Calculations on PbB2SeS3 (C2, #5) with DFT-PBEsol (remark: doubtful) yield an electron effective mass of 0.71 m_0.
With DFT (LDA), we obtain for CsCaP (P4/nmm, #129) (remark: without LO-TO splitting) a highest Γ-point phonon frequency of 256 cm⁻¹.
Calculations on KLaCs2I6 (R3) with r2SCAN+D3(BJ) (remark: doubtful: it includes the strain energy of another functional's geometry) yield an enthalpy of formation of -2.0 eV per atom.
Calculations on InAlPSb (R3m) (-3.6% biaxial strain in the (0001) plane) with DFT-PBEsol yield a wavenumber of the lowest-lying optical phonon at the Brillouin zone centre (negative if imaginary) of 42.56 cm⁻¹.
With PET-MAD-S 1.6 (machine-learned potential), we obtain for Fr2Na3I2Br3 (C2/m, #12) an arithmetic mean of the Voigt and Reuss shear moduli of 5.82 GPa, a polycrystalline Young's modulus (Hill) of 15.33 GPa, a Poisson's ratio (Hill) of 0.316, a longitudinal acoustic velocity (polycrystalline average) of 2.259 km/s, a S-wave velocity of the polycrystalline material of 1.172 km/s and a Debye temperature from elastic constants of 114.7 K.
Calculations on SnSi7 (Cmm2) with DFT-PBEsol (remark: without LO-TO splitting) yield a highest Γ-point phonon frequency of 504 cm⁻¹.
Experimentally, CoSe (P63/mmc) has a volume of 15.12 Å³/atom (diffraction). Calculations on CoSe (P6_3/mmc, #194) with DFT (r2SCAN) yield an atomic volume of 14 Å³/atom.
Experiment gives unstrained SnS2 (P-3m1) a smallest direct gap of 2.88 eV (optical measurement). With r2SCAN+rVV10, we obtain for 4H-SnS2 (P6_3mc, #186) (ε_[11-20] = -3.6%, uniaxial) a calculated direct gap E_g,dir of 1.854 eV.
With DFT-PBEsol, we obtain for EuCa3Zn2 (P4mm) a bulk modulus of 27 GPa.
Calculations on CuZn2GaTe4 (I-42m) (-1.6% biaxial strain in the (100) plane) with hybrid DFT (HSE06) yield a wavenumber of the lowest-lying optical phonon at the Brillouin zone centre (negative if imaginary) of 56.25 cm⁻¹.
With DFT (r2SCAN), we obtain for Ba2SrMg (P4/mmm, #123) a crystal density of 3.067 g/cm3, an average nearest-neighbor distance of 3.927 Å, an a-axis lattice constant of 4.412 Å, a c-axis length of 10.75 Å and an average Mg-site bond length (8 nearest neighbors) of 3.765 Å.
With hybrid DFT (HSE06), we obtain for Ge7C (Cm, #8) an atomic volume of 20 Å³/atom.
With DFT (r2SCAN), we obtain for Mg2Cd2Se3S (P1, #1) an average nearest-neighbor distance of 2.554 Å, a unit-cell parameter b of 6.760 Å and an average distance from S to its 4 nearest neighbors of 2.498 Å.
Calculations on α-Bi2SeO5 (ε_[001] = -0.8%, uniaxial) with rVV10 yield a strain energy per atom of 0.303 meV atom⁻¹ and a σ (uniaxial, tension positive) of -0.738 GPa.
With DFT (LDA), we obtain for TiTaCN (P31m, #157) (at the lattice parameters of VTaCN) an electronic DOS in a window of about ±0.4 eV centered on the Fermi energy of 0.433 states/eV per atom.
Calculations on Li5CuO4 (C2/m) (-1% biaxial strain in the (100) plane) with hybrid DFT (HSE06) (remark: without LO-TO splitting) yield a highest Γ-point phonon frequency of 660 cm⁻¹.
With DFT (r2SCAN), we obtain for YTiB4 (Pmmm) (1 + 1 superlattice) an electronic DOS in a window of about ±0.4 eV centered on the Fermi energy of 0.221 states/eV per atom, an intraband plasma frequency ω_p (isotropic average) of 4.340 eV and a directionally averaged resistivity–mean free path product of 15.24 10⁻¹⁶ Ω m².
With PET-MAD-S 1.6 (machine-learned potential), we obtain for La3Y3Bi3Te2Se (Cm) (at 3 GPa) an atomic volume of 30 Å³/atom.
With DFT (r2SCAN), we obtain for MnAgF6 (R-3, #148) (remark: without LO-TO splitting) a highest Γ-point phonon frequency of 599 cm⁻¹.
With DFT (LDA), we obtain for Hf2CrN (R-3m, #166) a net magnetization of 0.5 μ_B/atom.
Calculations on Ga2TaNbO8 (P2) with DFT (r2SCAN) (remark: doubtful) yield a m_h* (harmonic average over directions) of 2.131 m_0.
Calculations on Cs3Au2Br (Immm, #71) (2 GPa) with DFT-PBEsol yield an atomic volume of 40 Å³/atom.
With optB88-vdW, we obtain for Cr3WSb8 (P422, #89) ((110) plane strained biaxially by -3.6%, remaining dimensions unchanged) a net magnetization of 0.6 μ_B/atom.
With r2SCAN+SOC, we obtain for Cs4AuCl3 (Pm-3m, #221) an enthalpy of formation of -1.7 eV per atom.
Calculations on BiInSb2S6 (Cm, #8) with rVV10 yield an enthalpy of formation of -0.5 eV per atom.
With PBEsol+DMFT, we obtain for CuVO3 (Cmcm, #63) a largest screened d-shell local moment in the paramagnetic phase of 0.685 μ_B, a largest instantaneous d-shell magnetic moment of 1.669 μ_B and a m*/m_band of 1.274.
Calculations on Ca3Ga2As4 (C2/c, #15) with PET-OMat-S (machine-learned potential) yield a bulk modulus of 46 GPa.
Calculations on Ag7Sn (Fm-3m) with N12 yield a wavenumber of the lowest-lying optical phonon at the Brillouin zone centre (negative if imaginary) of 71.81 cm⁻¹.
With DFT-PBEsol, we obtain for Cs2MoOBr5 (I4mm) (-1.5% biaxial strain in the (001) plane) (remark: without LO-TO splitting) a highest Γ-point phonon frequency of 957 cm⁻¹.
With DFT-PBEsol, we obtain for OsRuFe2P8 (C2/m, #12) (ε_[001] = -1%, uniaxial) (remark: without LO-TO splitting) a highest Γ-point phonon frequency of 513 cm⁻¹.
Calculations on Sb2Te2SeS (P-1, #2) with DFT (LDA) yield a bulk modulus of 29 GPa.
With hybrid DFT (HSE06), we obtain for A15 Mo3Al an enthalpy of formation of -0.2 eV per atom.